Task: estimate the r²SCAN result for K3GaP2O8 (C2/m).
Answer: volume per atom 13.1 Å³ per atom

Q: What does MACE-MPA-0 (machine-learned potential) give for Ti4CO (P2/m)?
A: The volume per atom is 12.6 Å³ per atom.

Task: estimate the mBEEF result for TiFeNiAl (F-43m) (+1.5% biaxial strain in the (001) plane).
Answer: volume per atom 12.5 Å³ per atom

Task: estimate the r²SCAN result for Ag4TiS4 (I-42m).
Answer: volume per atom 21.7 Å³ per atom

Task: estimate the r²SCAN result for BaPdGa (P4/nmm).
Answer: volume per atom 28.3 Å³ per atom

Q: What does PET-OMat-S (machine-learned potential) give for Sc6Ir3CuAg2 (Immm)?
A: The volume per atom is 17.9 Å³ per atom.

Task: estimate the LDA+SOC result for PbCl4 (C2/c) (at 4.5 gigapascals).
Answer: volume per atom 22.4 Å³ per atom
Experimentally, PbCl4 (C2/c) at ambient pressure has a volume of 30.40 Å³/atom (150 K, diffraction).

Task: estimate the r²SCAN result for Ba2NiSbO6 (Fm-3m).
Answer: volume per atom 12.9 Å³ per atom